Calculated properties

Crystal, Space group, Case, Method, Atomic volume [Å³ per atom], measured
ordered Hf0.5Zr0.5Ta0.5Nb0.5O4, Cmm2, -, DFT-PBE, 12.5, -
BiSbTe3, R3m, -, PBE+D3(BJ), 32.5, -
InGa2N3, Cmc21, -, PET-MAD-S 1.6 (machine-learned potential), 12.6, -
WC-type MoC, -, -, DFT-r2SCAN, 10.3, -
AgAlTe2, Pm, -1.5% uniaxial strain along [100], PET-OMat-S (machine-learned potential), 28.4, unstrained AgAlTe2 (I-42d): volume = 29.31 Å³/atom (diffraction)
Ba2TiSnO6, P4/mmm, -0.5% biaxial strain in the (001) plane, rigid-ion Morse (force field), 13.4, -
Mg2CdAsP, Pmm2, -, DFT-PBEsol, 20.3, -
AlSb, F-43m, -, rSCAN, 29.5, volume = 28.86 Å³/atom (diffraction)
TiSnS4, P3m1, -1.5% uniaxial strain along [11-20], SevenNet-0+D3(BJ) (machine-learned potential), 20.4, -
Ru4Pt2NiAl7, P4mm, -2.4% uniaxial strain along [110], DFT-PBEsol, 13.1, -
ferroelectric orthorhombic ZrO2, -, +2% biaxial strain in the (100) plane, DFT-PBEsol, 11.6, unstrained ZrO2 (Pca21): volume = 11.28 Å³/atom (diffraction)
ordered Zr0.5Hf0.5O2, Cmmm, -, revTPSS, 12.8, -